DFT results

When unstrained SrTiO3 (cubic perovskite, Pm-3m) is measured, the band gap is 3.2 eV.
Task: estimate the GGA-PBE result for SrTiO3 [P63/mmc] (+3.6% biaxial strain in the (0001) plane).
Answer: calculated energy band gap 1.59 eV

When unstrained BaTiO3 (P4mm) is measured, the volume is 12.85 Å³/atom (diffraction).
Q: What does MACE-MPA-0+D3(BJ) (machine-learned potential) give for tetragonal BaTiO3 [P4mm] (+2% biaxial strain parallel to (110))?
A: The volume is 13.4 Å3/atom.

Task: estimate the GGA-PBEsol result for hexagonal RhPb [P63/mmc].
Answer: lowest zone-center optical phonon frequency (negative if imaginary) 103.5 cm-1

Task: estimate the GGA-PBEsol result for a sheet of WMoSe4.
Answer: lattice parameter along the a axis 3.271 angstrom, b lattice parameter 5.667 angstrom, average nearest-neighbor distance 2.520 angstrom and out-of-plane distance between the outermost atoms 3.339 angstrom

Q: What does PET-OMat-S (machine-learned potential) give for trigonal Hf6O [P-31c] (+1% biaxial strain parallel to (0001))?
A: The volume is 19.9 Å3/atom.

Task: estimate the PET-OMAD-S (machine-learned potential) result for tetragonal TlAlSb2 [P-4m2].
Answer: lowest zone-center optical phonon frequency (negative if imaginary) 37.69 cm-1

Q: What does GFN1-xTB (tight binding) give for orthorhombic ordered W0.25Mo0.75S2 [Imm2] (+2.4% biaxial strain parallel to (010)) (remark: doubtful: it relaxed to a cell whose proportions differ from the given one's by over 8%)?
A: The hole eff. mass (directional harmonic avg.) is 0.863 m₀, the E_strain is 12.10 meV/atom and the mean in-plane stress (negative in compression) is 4.424 GPa.

Task: estimate the LDA result for tetragonal IrCo2Cu2Al10 [P4mm] (+3% biaxial strain parallel to (001)).
Answer: mean density of states in a window of roughly ±0.4 eV centred on EF 0.440 states/eV per atom

Q: What does GGA-PBEsol give for rhombohedral Hf4TaC5 [R-3m] (+2% biaxial strain in (10-10), no Poisson relaxation) (remark: doubtful)?
A: The E_strain is 19.13 meV/atom.

Task: estimate the rev-vdW-DF2 result for rhombohedral CdZnSSe [R3m].
Answer: E_form -0.70 eV per atom

Q: What does PBE+D3(BJ) give for rhombohedral WHfS4 [R3m]?
A: The mean density of states in a window of roughly ±0.2 eV centred on EF is 0.170 states/eV per atom.

Task: estimate the PBE+D3(BJ) result for InS [P-6m2] (-1.5% biaxial strain in the (0001) plane).
Answer: εzz (z normal to the (0001) plane) 1.115 %

As measured, MnTe (NiAs type, P63/mmc) has an ordered moment of 5 μB (for Mn).
Task: estimate the WC result for orthorhombic MnTe [Cmc21].
Answer: maximum site-projected spin moment 4.383 μ_B

Task: estimate the GGA-PBE result for trigonal CaSnPbCl6 [P312] (+2.4% biaxial strain in (0001), no Poisson relaxation).
Answer: CBM effective mass 0.67 m₀

Task: estimate the PET-OMAD-S (machine-learned potential) result for monoclinic In4GaAlN6 [Cm].
Answer: K0 147 GPa

Q: What does LDA give for a sheet of Sn2SSe?
A: The electron affinity χ is 3.58 eV.

Experiment gives FeSO4 (Pnma) a volume of 11.81 Å³/atom (293 K, diffraction).
Task: estimate the MACE-MPA-0 (machine-learned potential) result for orthorhombic FeSO4 [Pnma].
Answer: volume 12.5 Å3/atom

Task: estimate the SevenNet-0 (machine-learned potential) result for tetragonal KLaTi2O6 [I-42m].
Answer: E_form -3.05 eV per atom

Task: estimate the SCAN result for hexagonal WNbS4 [P-6m2] (remark: doubtful: it includes the strain energy of another functional's geometry).
Answer: E_form -0.97 eV per atom

Q: What does GGA-PBE give for tetragonal Al2Rh [P4/mmm] ([100], [001] shear strain component = +4.5%)?
A: The lowest zone-center optical phonon frequency (negative if imaginary) is 167.9 cm-1.

Task: estimate the GGA-PBE result for hexagonal Zr5Ni3B [P63/mcm].
Answer: E_form -0.35 eV per atom

Task: estimate the PBE+D3(BJ) result for hexagonal ordered Ge0.5Si0.5C [P-6m2].
Answer: volume 14.5 Å3/atom

Task: estimate the PET-MAD-S 1.6 (machine-learned potential) result for orthorhombic Cu3CoNi2P3 [Amm2].
Answer: volume 11.5 Å3/atom

Q: What does r²SCAN give for hexagonal InAl3C3 [P-6m2] (-0.5% axial strain in the [0001] direction)?
A: The mean density of states in a window of roughly ±0.2 eV centred on EF is 0.201 states/eV per atom.